When Cu8O2SeS [F-43m] is calculated with LDA+U, the calculated bandgap energy is 1.5 eV.
When ordered Mg0.5Zn0.5Se(10-10) [P6_3mc] (10.8 Å film) is calculated with PBE+D3(BJ), the valence band maximum below the vacuum level is 5.8 eV.
When a neutral Sb vacancy in InAlSb2 [P-4m2] (under +1% of biaxial strain in the (001) plane, 32-atom cell) is calculated with DFT-PBEsol, the average outward breathing displacement of the defect's nearest neighbours is -0.206 angstrom and the greatest distance moved by any host atom is 0.725 angstrom.
We ran hybrid DFT (HSE06) on a sheet of SnBiSbTe4 [R3m] (2 layers) and found that its calculated bandgap energy is 0.7 eV.
When the (100) surface of HInO2 [Pmn21] (8.1 Å film) is calculated with DFT (LDA), the film thickness measured between the outermost atomic centers is 6.720 angstrom.
We ran PET-OMat-S+D3(BJ) (machine-learned potential) on In5GaTe2Se4 [Cm] and found that its VRH shear modulus G is 14.80 GPa, its Young's modulus (Voigt–Reuss–Hill average) is 37.36 GPa and its VRH Poisson's ratio is 0.263.
When Cd3PbSn2S6 [Pm] is calculated with DFT-PBE, the formation energy is -0.5 eV atom⁻¹.
When a (010) thin film of ordered W0.5Mo0.5Si2 (about 8 Å thick ({001} on the underlying tetragonal axes), with As for the outermost Si) is calculated with LDA (VWN), the calculated bandgap energy is 0.0 eV.
We ran DFT (LDA) on ordered Sn0.5Si0.5 [I-4m2] and found that its calculated bandgap energy is 0.0 eV.
We ran r²SCAN+rVV10 on the (0001) surface of corundum-type In2O3 [R-3c] (9.8 Å film) (remark: doubtful: it includes the strain energy of another functional's geometry) and found that its surface energy γ is 1.5 J m-2.
When the (110) surface of tin silicide (SnSi2) [I4/mmm] (7.1 Å film) is calculated with MACE-MPA-0 (machine-learned potential), the surface energy γ is 0.5 J m-2.
When a freestanding sheet of cadmium lead oxide (CdPb3O4) [P4mm] (2 layers) is calculated with DFT (LDA), the calculated minimum direct energy gap is 1.539 eV.
We ran hybrid DFT (HSE06) on a (001) thin film of CsCl (caesium chloride) (about 14 Å thick, with Ag for the outermost Cs) and found that its valence band maximum below the vacuum level is 7.9 eV.
When a freestanding sheet of Sb2Se2Te [R-3m] (2 layers) is calculated with HSEsol, the calculated minimum direct energy gap is 0.717 eV.
When Te substituting for S (site 2 of 3) in NbMoS3Se [P3m1] (1 in 12) is calculated with PBE+D3(BJ), the ΔE_sub is 1.0 eV.
We ran DFT (LDA) on P substituting for Ge in ordered Sn0.125Ge0.125Si0.75 [P-42m] (1 in 4) and found that its calculated occupied-unoccupied gap is 0.000 eV.
When a neutral Mo-site vacancy (site 1 of 2) in titanium molybdenum sulfide (TiMo3S8) [P-6m2] (36-atom cell, from the pure elements) is calculated with PBE+D3(BJ), the energy of formation is 7.0 eV.
When the (11-20) surface of W-Ag compound W2Ag [P-3m1] (11.6 Å film) is calculated with DFT (LDA), the electron work function is 5.0 eV.
When a neutral In vacancy in Ag6InSn [P4/mmm] (32-atom cell) is calculated with DFT-PBEsol, the density of states N(E) averaged over approximately EF ± 0.4 eV is 0.314 states/eV per atom.
When a sheet of InGaSe2 [R3m] (3 layers) is calculated with DFT-PBEsol (remark: doubtful), the EA is 4.9 eV.
When hcp Re [P63/mmc] is calculated with DFT-PBEsol (remark: doubtful), the mean Fermi speed is 5.164 10⁵ m/s.
We ran PBE+rVV10L on a sheet of Fe2PBr [P4mm] (1 layer) (remark: doubtful) and found that its electron work function is 5.5 eV.
When alpha-Ga2O3 [R-3c] is calculated with DFT-PBEsol, the average volume per atom is 10 Å³ per atom. As measured, Ga2O3 (C2/m) has a volume of 10.44 Å³/atom (273 K, diffraction).
When a freestanding sheet of ordered Sn0.5Ge0.5Se [Pmc2_1] (1 layer) is calculated with r²SCAN+rVV10 (remark: doubtful), the valence band maximum below the vacuum level is 4.9 eV.